Computed values

LaTiSbO6 [P6322] by r²SCAN+U -> formation energy per atom -2.9 eV per atom
Ti3Ru2OsP3 [Amm2], (140) slab by r²SCAN+rVV10 -> vacuum work function 4.3 eV
BiRu2O7 [I212121] by DFT (r2SCAN) -> formation energy per atom -1.0 eV per atom
Zn3H2I4 [Fdd2] by hybrid DFT (HSE06) -> magnetic moment 0.0 μB per atom
Y2InTe4 [R-3m] by linear response in PBEsol, with spin-orbit coupling -> electron-phonon coupling constant λ including spin-orbit coupling 0.94
NaCaLa6Al12Th8Si12O20 [R-3m], (0001) slab by DFT (r2SCAN) -> vacuum work function 2.0 eV
NiPdO3 [R-3] by DFT (r2SCAN) -> magnetic moment 0.0 μB per atom
GdCuO2 [R-3m] by DFT (r2SCAN) -> B_0 123 GPa
Sb2Te3 [Pnma] by r²SCAN+rVV10 -> mean atomic volume 34 A^3/atom [experiment: Sb2Te3 (R-3m): volume 31.24 Å³/atom (diffraction)]
Cd2HfNbO6 [R3] by hybrid DFT (HSE06) -> theoretical bandgap energy 3.3 eV
TlInSe2 [I4/mcm] by HSE06+D3 -> theoretical direct band gap 0.93 eV, volumetric mass density 7.46 g/cm³, energy above the lowest-energy combination of other phases -48 meV per atom [experiment: smallest direct gap 1.36 eV (TlSe type, single crystal, forbidden direct transition fit, optical absorption), density 7.18 g/cm³ (tetragonal, single crystal, 293 K)]
TiSb2 [I4/mcm], element: Sb by r²SCAN+rVV10, harmonic -> r2SCAN wavenumber of the lowest Γ-point optical phonon (negative when imaginary) 84 cm^-1, max. phonon frequency at q = 0 (r2SCAN, without NAC) 284 cm^-1, lowest cell-doubling phonon frequency (r2SCAN, negative if imaginary) 71 cm^-1, wavenumber of the largest imaginary mode at the r²SCAN level (written as negative, 0 if absent) 0 cm^-1, phonon cutoff frequency from r2SCAN 285 cm^-1, average phonon frequency ⟨ω⟩ calculated with r2SCAN 157 cm^-1